Calculated properties

* wurtzite cadmium(II) selenide, +2% equibiaxial strain in (10-10): PBEsol on HSE06 bands with spin–orbit coupling one-third of the trace of the electron mobility tensor at 300 K 710.6 cm²/Vs, mean mobility of electrons parallel to the strained plane at T = 300 K 717.7 cm²/Vs, μ<sub>n</sub> (300 K, normal to strain plane) 696.4 cm²/Vs, orientation-averaged mobility of holes at 300 K 50.52 cm²/Vs, mean mobility of holes parallel to the strained plane at 300 K 31.73 cm²/Vs, μ<sub>h</sub> (300 K, perpendicular to the strained plane) 88.10 cm²/Vs; vs observed: unstrained CdSe (P63mc): electron mobility 650 cm²/(V s) (298 K); unstrained CdSe (hexagonal (α), P63mc): hole mobility 75 cm²/(V s)
* Ga2H2IBr3 (P3m1): SG4 near-Fermi-level density of states (DOS, window half-width ≈ 0.2 eV) 0.395 states/eV per atom
* Cs2Li3I5 (C2/m): HSE06 theoretical band-gap energy 5.10 eV
* Zn<sub>4</sub>PdPt<sub>2</sub> (I4/mmm, No. 139): BEEF-vdW cell volume per atom 16.4 A^3/atom
* CoCeGe<sub>3</sub> (I4mm, No. 107), uniaxially strained by +1% along [100], zero transverse strain: r2SCAN (remark: without LO-TO splitting) top zone-centre optical mode 299 1/cm
* NiCuAg<sub>8</sub> (Cmmm, No. 65), -3% equibiaxial strain in (001): r2SCAN longest Cu bond length in the first coordination shell 2.871 Å, ε<sub>⊥</sub> (normal to the (001) plane) 3.920 %
* NiAs-type niobium(II) sulfide: rSCAN cell volume per atom 15.5 A^3/atom; vs observed: volume 15.42 Å³/atom (diffraction)
* barium indium oxide (Ba<sub>2</sub>In<sub>2</sub>O<sub>5</sub>) (Ima2, No. 46), under uniaxial strain of +1.2% in the [100] direction: B3LYP theoretical smallest direct gap 2.488 eV; vs observed: Ba2In2O5 (Ima2): optical gap 2.94 eV (at an unstated temperature, by diffuse reflectance spectroscopy, on a polycrystal)
* TaNi6Cd (P4/mmm): MACE-MPA-0 (machine-learned potential) Hill shear modulus 85.67 GPa, E<sub>VRH</sub> 221.4 GPa, C<sub>11</sub> 250.9 GPa, C<sub>12</sub> 148.1 GPa, C<sub>13</sub> 132.2 GPa, C<sub>33</sub> 272.1 GPa
* germanium antimonide (GeSb) (Fm-3m, No. 225): PBEsol intrinsic resistivity at 300 K 9.3 μΩ-cm
* Be2ZnCdS4 (Pm): PBEsol (remark: without LO-TO splitting) top zone-centre optical mode 580 1/cm
* AgBa2ReO6 (Fm-3m): HSE06 E<sub>form</sub> -1.94 eV per atom
* Mg2ZnS3 (P63/mcm): HSEsol theoretical smallest direct gap 3.188 eV
* α-cadmium diphosphide: optB86b-vdW theoretical smallest direct gap 1.676 eV; vs observed: CdP2 (P43212): band gap 2.06 eV (single crystal, 300 K)
* Hg2Zn3Se4Te (R3m), +1% biaxial strain in the (0001) plane: r2SCAN cell volume per atom 26.9 A^3/atom
* CdAg6Al (P-6m2): LDA theoretical band-gap energy 0.00 eV
* ZnVCaF<sub>6</sub> (P312, No. 149), +1.2% equibiaxial strain in (0001): MACE-MPA-0 (machine-learned potential) lowest zone-center optical phonon frequency (negative if imaginary) 116.1 1/cm
* Ga<sub>3</sub>PSb<sub>2</sub> (P3m1, No. 156): HSE06 near-Fermi-level density of states (DOS, window half-width ≈ 0.2 eV) 0.019 states/eV per atom
* AuPdBa<sub>2</sub>P<sub>2</sub> (P-6m2, No. 187), under an applied pressure of 4 GPa: PBEsol (remark: without LO-TO splitting) top zone-centre optical mode 291 1/cm
* ordered ScTe<sub>0.5</sub>Se<sub>0.5</sub> (P-6m2, No. 187): rSCAN theoretical band-gap energy 0.00 eV
* InGa4N2As3 (R3m), at 6 GPa: HSE06 theoretical band-gap energy 0.00 eV
* IrAsTe (Pmn2<sub>1</sub>, No. 31), +1% equibiaxial strain in (100): LDA cell volume per atom 20.5 A^3/atom
* CuYMgAs<sub>2</sub> (Cm, No. 8): MACE-MPA-0 (machine-learned potential) Γ-point frequency of the computational cell's topmost phonon branch 290.5 1/cm
* Mo<sub>2</sub>WTaS<sub>8</sub> (P3m1, No. 156), at the lattice parameters of TaWV<sub>2</sub>S<sub>8</sub>: rVV10 (remark: without LO-TO splitting) top zone-centre optical mode 436 1/cm
* Ca2Zn4Al3Ga (C222): r2SCAN cell volume per atom 18.9 A^3/atom
* BiNbLi<sub>2</sub>O<sub>6</sub> (R-3, No. 148): PBEsol bulk modulus B<sub>0</sub> 127 GPa
* germanium carbide (GeC) (Ama2, No. 40): HISS cell volume per atom 16.1 A^3/atom
* SrPb2SnO (P4/mmm): LDA E<sub>form</sub> -1.00 eV per atom
* SnIn<sub>2</sub>Cl<sub>2</sub>Br<sub>2</sub> (C2/m, No. 12): rVV10 cell volume per atom 32.6 A^3/atom
* MoRh3Al2 (P4/mmm): r2SCAN cell volume per atom 13.6 A^3/atom
* Zn<sub>3</sub>Cd<sub>2</sub>S<sub>2</sub>Te<sub>3</sub> (R3m, No. 160), under an applied pressure of 1 GPa: DD-r2SCANH theoretical smallest direct gap 1.240 eV
* LaYMo2N6 (Pm), -1.2% uniaxial strain along [001]: PBEsol lowest zone-center optical phonon frequency (negative if imaginary) 47.34 1/cm